{"compound": "ScAlN2 (scandium aluminum nitride)", "space_group": "C2/m, no. 12", "system": "-1% [100] uniaxial strain", "method": "r2SCAN", "lattice constant a [Å]": 9.964, "lattice constant b [Å]": 3.034, "lattice constant c [Å]": 5.304, "density [g/cm³]": 4.196, "mean distance to the nearest neighbour [Å]": 2.092, "shortest distance from Sc to its first shell of neighbours [Å]": 2.136}
{"compound": "Al5 C3 N1", "space_group": "P63mc, no. 186", "system": "(0001) in-plane biaxial strain of -2%", "measured": "unstrained Al5 C3 N1 (P63mc): density = 3.039 g/cm³ (X-ray density, X-ray diffraction); unstrained Al5 C3 N1 (hexagonal, P63mc): a = 3.287, c = 21.634 Å", "method": "r2SCAN", "lattice constant a [Å]": 3.223, "lattice constant c [Å]": 21.82, "density [g/cm³]": 3.128, "mean distance to the nearest neighbour [Å]": 1.907, "shortest distance from Al to its first shell of neighbours [Å]": 1.840, "longest distance from Al to its first shell of neighbours [Å]": 2.162}
{"compound": "In2Ga2S3Se", "space_group": "P3m1", "system": "at 1.5 GPa", "method": "HSE06+D3", "lattice constant a [Å]": 3.726, "lattice constant c [Å]": 15.86, "density [g/cm³]": 4.740, "mean distance to the nearest neighbour [Å]": 2.445, "shortest distance from Ga to its first shell of neighbours [Å]": 2.365, "longest distance from Ga to its first shell of neighbours [Å]": 2.445}
{"compound": "Ag1 Cs1 Po1", "space_group": "P4/nmm, no. 129", "system": "(001) in-plane biaxial strain of +1%", "method": "HSE06", "lattice constant a [Å]": 5.247, "lattice constant c [Å]": 8.551, "density [g/cm³]": 6.344, "mean distance to the nearest neighbour [Å]": 3.308, "shortest distance from Ag to its first shell of neighbours [Å]": 3.051, "longest distance from Ag to its first shell of neighbours [Å]": 3.051}
{"compound": "Ca1 Ga2 N4 Si1", "space_group": "I-42m, no. 121", "method": "r2SCAN", "lattice constant a [Å]": 4.913, "lattice constant c [Å]": 7.742, "density [g/cm³]": 4.685, "mean distance to the nearest neighbour [Å]": 1.874, "mean distance from N to its nearest neighbour [Å]": 1.741}
{"compound": "CsBiN (cesium bismuth nitride)", "space_group": "C2/m, no. 12", "system": "(010) in-plane biaxial strain of -1%", "method": "r2SCAN", "lattice constant a [Å]": 9.373, "lattice constant b [Å]": 5.531, "lattice constant c [Å]": 9.062, "density [g/cm³]": 5.260, "mean distance to the nearest neighbour [Å]": 2.503, "shortest distance from Cs to its first shell of neighbours [Å]": 3.255}
{"compound": "FeCo4Mn", "space_group": "P6/mmm", "system": "-2.4% uniaxial strain along [0001]", "method": "PBEsol", "remark": "doubtful", "lattice constant a [Å]": 3.914, "lattice constant c [Å]": 4.726, "density [g/cm³]": 9.178, "mean distance to the nearest neighbour [Å]": 2.294, "shortest distance from Mn to its first shell of neighbours [Å]": 2.363, "longest distance from Mn to its first shell of neighbours [Å]": 2.558}
{"compound": "As4S3O", "space_group": "P1", "system": "+1.5% biaxial strain in the (001) plane", "method": "r²SCAN+D3(BJ)", "lattice constant a [Å]": 5.581, "lattice constant b [Å]": 5.603, "lattice constant c [Å]": 6.508, "density [g/cm³]": 3.754, "mean distance to the nearest neighbour [Å]": 2.117, "shortest distance from S to its first shell of neighbours [Å]": 2.262}
{"compound": "Cs4ZnP2 (cesium zinc phosphide)", "space_group": "R-3m, no. 166", "method": "r2SCAN", "lattice constant a [Å]": 6.175, "lattice constant c [Å]": 27.47, "density [g/cm³]": 3.619, "mean distance to the nearest neighbour [Å]": 3.012, "shortest distance from Cs to its first shell of neighbours [Å]": 3.534, "longest distance from Cs to its first shell of neighbours [Å]": 3.770}
{"compound": "ZrV5Ga2N2", "space_group": "Amm2", "method": "r2SCAN", "lattice constant a [Å]": 8.307, "lattice constant b [Å]": 2.977, "lattice constant c [Å]": 10.17, "density [g/cm³]": 6.780, "mean distance to the nearest neighbour [Å]": 2.144}
{"compound": "CdMn2SnO6 (cadmium manganese tin oxide)", "space_group": "R3, no. 146", "method": "HSE06", "lattice constant a [Å]": 5.236, "lattice constant c [Å]": 14.54, "density [g/cm³]": 6.306, "mean distance to the nearest neighbour [Å]": 1.976}
{"compound": "K2SrTa2O7 (potassium strontium tantalum oxide)", "space_group": "I4/mmm, no. 139", "measured": "a = 3.986, c = 21.785 Å (powder X-ray diffraction)", "method": "r2SCAN", "lattice constant a [Å]": 3.979, "lattice constant c [Å]": 21.77, "density [g/cm³]": 6.163, "mean distance to the nearest neighbour [Å]": 2.143, "shortest distance from K to its first shell of neighbours [Å]": 2.723, "longest distance from K to its first shell of neighbours [Å]": 3.038}